Computed values

At the r2SCAN, against HSE06's band edges level, Mg_In in AgInS₂ (No. 33) shows a donor level below the CBM of 1.50 eV, an acceptor ionization energy of 0.10 eV and a trap depth of the deepest defect level, relative to the nearest band edge of 0.10 eV.

At the Boltzmann equation in PET-MAD, on a structure that the potential relaxed and DFT didn't level, In2SnTe (I-42d) (temperature: 300) shows a mean lattice thermal conductivity κ_L at 300 K (BTE, machine learning potential) of 5.48 W/m·K, a highest principal lattice thermal conductivity at 300 K from the Peierls–Boltzmann equation with a machine-learned force field of 5.53 W/m·K, a lattice thermal conductivity along the least conductive direction at 300 K (BTE, machine-learned potential) of 5.37 W/m·K, a ratio of maximum to minimum directional lattice thermal conductivity at 300 K from the Boltzmann transport equation with a machine learning interatomic potential of 1.03, an isotropic average of κ_l at 300 K in the absence of isotopic disorder (MLFF-based Boltzmann transport calculation) of 5.53 W/m·K and an avg. phonon linewidth/frequency (300 K, BTE, ML potential) of 1.38 %.

At the r²SCAN level, Zr₄CuAl(1 1 2) (No. 97) shows a surface energy σ of 1.80 J m-2.

According to r²SCAN, the (011) surface of CuAsTe (Pnma) has a workfunction of 5.01 eV.

At the HSE06 level, V_Se⁰ in MgCd₂Se₃ (No. 44) (Se-rich) shows an energy of formation of 3.30 eV.

According to the study of adsorption in HSE06+D4 (starting from r2SCAN's structures), Ga₄V₂O₉(1 0 0) (No. 12) has an E_ads of H₂O (HSE06+D4) of -0.83 eV, an E_ads of NH₃ (HSE06+D4) of -1.17 eV and a H₂O adsorption energy minus NH₃ adsorption energy using HSE06 with Grimme's D4 dispersion correction of 0.34 eV.

At the r2SCAN+rVV10 level, alpha-BaZrF₆ shows a Wulff shape elongation of 1.14, a Wulff shape flatness of 1.1, a proportion of the equilibrium particle surface occupied by the dominant facet type of 28 %, an average surface energy γ_avg of the Wulff particle of 0.553 J m-2, a formation energy ΔE_f for a 5 nm crystallite of -4.159 eV atom⁻¹ and a sphericity of the equilibrium crystal shape of 0.94.

According to r²SCAN, Y4In2O9 (P21/c) has a formation enthalpy of -3.07 eV atom⁻¹.

According to r²SCAN, Fe₇GaAl₄ (No. 123) has a crystallographic density D_x of 6.34 g/cm^3, a decomposition energy ΔE_d (compound minus competing phases) of 100 meV/atom, a cohesive energy (E_coh) of 4.27 eV atom⁻¹ and a DOS at E_F of 0.59 per eV per atom.

At the r²SCAN level, CaAg₈Mg₁₅Ga₈Te₃₂(1 1 0) (No. 82) shows a surface energy σ of 0.33 J m-2.

At the r²SCAN level, V_Zn⁰ in wurtzite-derived ZnTiN₂ shows a change in total supercell magnetisation on introducing a vacancy of 2 Bohr magnetons.

According to r2SCAN+D4, YSb24As7S48 (Cm) has a net magnetic moment μ of 0.00 μB/atom.

According to r²SCAN, Hf₃Se₂ (No. 164) has a crystallographic density D_x of 9.49 g/cm^3, a decomposition energy ΔE_d (compound minus competing phases) of 446 meV/atom, a cohesive energy (E_coh) of 5.52 eV atom⁻¹ and a DOS at E_F of 0.69 per eV per atom.

According to r2SCAN+rVV10, inverse spinel Zn₂SnO₄ (No. 74) has a formation enthalpy of -1.77 eV atom⁻¹.

At the r²SCAN level, the (110) surface of Fe7Pt (Im-3m) shows a surface energy σ of 2.37 J m-2.

According to r²SCAN, AgHgS (No. 14) has a formation enthalpy of -0.11 eV atom⁻¹.

According to HSE06+D3, AgHg₂GaTe₄ (No. 121) has a formation enthalpy of -0.25 eV atom⁻¹.

At the r²SCAN level, the (100) surface of La3Mg3Ru2 (C2/m) shows a r²SCAN adsorption energy E_ads of molecularly adsorbed H₂O of -0.63 eV.

According to r²SCAN, YSc₂O₄ (No. 63) has a mean atomic volume of 11.8 Å3/atom.

At the HSE06 level, Sr₂GaBr (No. 11) shows a calculated energy gap of 0.09 eV.

At the r²SCAN level, ZrNi2ZnAl4 (I4/mmm) shows a Wulff shape elongation of 1, a Wulff shape flatness of 1.002, a proportion of the equilibrium particle surface occupied by the dominant facet type of 44 %, an average surface energy γ_avg of the Wulff particle of 1.77 J m-2, a formation energy ΔE_f for a 5 nm crystallite of -0.368 eV atom⁻¹ and a sphericity of the equilibrium crystal shape of 0.94.

According to r²SCAN, the (221) surface of AuCu3-type ScIn3 (Pm-3m) has a workfunction of 4.00 eV.

According to r²SCAN, Fe₅B₂P (No. 140) has a net magnetic moment μ of 1.39 μB/atom. When Fe5B2P (I4/mcm) is measured, the saturation moment per atom is 1 μB (tetragonal Cr5B3 type, ceramic, 5 K, SQUID magnetometry).

According to r²SCAN, CoIn₈ (No. 189) has a shear modulus G of 17 GPa and a Young's modulus E of 46 GPa.